First-principles data

* Li2Mn3GaO8 (space group P2/c): r2SCAN maximum atom-resolved spin moment 3.770 μ_B
* AlFe$_2$Cr (space group Fm$\bar{3}$m): PBE maximum atom-resolved spin moment 0.928 μ_B
* Pb2LaIrO6 (space group R-3): HSEsol maximum atom-resolved spin moment 1.130 μ_B
* Ni$_6$Cr$_2$P$_3$ (space group Pmmn): PBE maximum atom-resolved spin moment 1.800 μ_B
* CoFeP (space group Pnma): PBE maximum atom-resolved spin moment 1.790 μ_B
* monoclinic InVP2Cl2 (space group Pm, No. 6), (100) biaxial strain, ε = +1%: LDA maximum atom-resolved spin moment 2.107 μ_B
* NaVO2S (space group P4/mmm), on the lattice of NaTaO2S: PBEsol maximum atom-resolved spin moment 0.000 μ_B
* Y3Mn2Sn2 (space group Pbcm): PBE maximum atom-resolved spin moment 3.080 μ_B
* VCl2 (space group C2/m), +0.75% biaxial strain in the (001) plane: optB88-vdW maximum atom-resolved spin moment 2.525 μ_B
* CuPVO$_4$ (space group P2$_1$/c): PBE+U maximum atom-resolved spin moment 2.710 μ_B
* CdCl2-type CoCl2 (space group R-3m), -0.8% uniaxial strain along [11-20]: HSE06 maximum atom-resolved spin moment 2.687 μ_B [experiment: unstrained CoCl2 (R-3m): ordered moment 3.15 μB (for Co, 4.2 K)]
* trogtalite (CoSe$_2$): HSE03 maximum atom-resolved spin moment 1.142 μ_B
* WCrN$_2$ (space group P$\bar{6}$m2): PBE (remark: doubtful) maximum atom-resolved spin moment 1.371 μ_B
* Al$_2$Co$_6$Y$_3$ (space group Im$\bar{3}$m): PBE maximum atom-resolved spin moment 0.880 μ_B
* Al$_2$MnO$_4$ spinel, -2.4% biaxial strain in the (001) plane: mBJ maximum atom-resolved spin moment 4.438 μ_B [experiment: unstrained Al2MnO4 (spinel, Fd-3m): ordered moment 3.3 μB (for Mn, neutron diffraction)]
* VCl3 (space group R-3): LDA (remark: not the ground state) maximum atom-resolved spin moment 1.702 μ_B
* PbTiNi$_4$O$_8$ (space group F$\bar{4}$3m), on the lattice of Ni4TiGeO8: RPBE maximum atom-resolved spin moment 1.484 μ_B
* SbFeSe3 (space group R3), -0.8% uniaxial strain along [11-20]: PBEsol maximum atom-resolved spin moment 2.651 μ_B, strain energy per atom 0.217 meV per atom, longitudinal stress in uniaxial tension (+) or compression (−) -0.374 GPa
* CoCu$_2$O$_2$F (space group P$\bar{3}$m1): r2SCAN maximum atom-resolved spin moment 2.740 μ_B
* CrNaCs$_2$F$_6$ (space group Fm$\bar{3}$m): LDA maximum atom-resolved spin moment 2.391 μ_B
* Fe$_2$NbAs$_{12}$ (space group C2/c): PBE maximum atom-resolved spin moment 0.000 μ_B
* Pr$_2$O$_3$ (space group P6/mmm): PBEsol maximum atom-resolved spin moment 1.847 μ_B, energy relative to the P$\bar{3}$m1 phase 212.7 meV per atom
* Mn3O4 (space group Fdd2): r2SCAN maximum atom-resolved spin moment 4.236 μ_B [experiment: Mn3O4 (I41/amd): ordered moment 4.2 μB (give or take 0.1, for Mn²⁺ on the tetrahedral site, the largest, at 10 K, by neutron diffraction, on a powder of the natural mineral)]
* Na4CoAl2O6 (space group Pnnm): r2SCAN maximum atom-resolved spin moment 2.700 μ_B